Computed values

Q: What does HISS+SOC give for TaPt2SSe5 [P3m1] (at 2 GPa)?
A: The calculated band gap is 0.00 eV.

Q: What does GGA-PBEsol give for trigonal SrBa2As2 [P-3m1]?
A: The bulk modulus is 34 GPa.

Q: What does HSE give for tetragonal MgCs2H4 [I4/mmm]?
A: The calculated smallest direct gap is 4.250 eV.

Task: estimate the GGA-PBEsol result for tetragonal Sr2NaAsO [P4/mmm].
Answer: calculated band gap 0.47 eV

Task: estimate the GGA-PBEsol result for tetragonal digallium tritelluride (Ga2Te3) [I41md] (+0.75% (001) biaxial strain).
Answer: volume 34.8 Å³/atom

Task: estimate the r²SCAN result for BePb4SSe4 [R3m].
Answer: mean electron mass 0.71 m_e

Q: What does r²SCAN give for monoclinic RhNaRb2I4Br2 [C2/m] (at 4 GPa)?
A: The lattice constant a is 12.69 Å, the lattice constant b is 7.458 Å, the lattice constant c is 6.660 Å, the density is 5.203 g/cm³, the mean distance to the nearest neighbour is 2.736 Å and the shortest distance from Rb to its first shell of neighbours is 3.244 Å.

Q: What does r2SCAN+D3(BJ) give for orthorhombic ordered W0.75Mo0.25S2 [Pmm2]?
A: The calculated band gap is 1.02 eV.
In experiments on W0.75Mo0.25S2 (alloy, P63/mmc), the optical gap is 1.9 eV (1 layer, reflectance contrast at room temperature).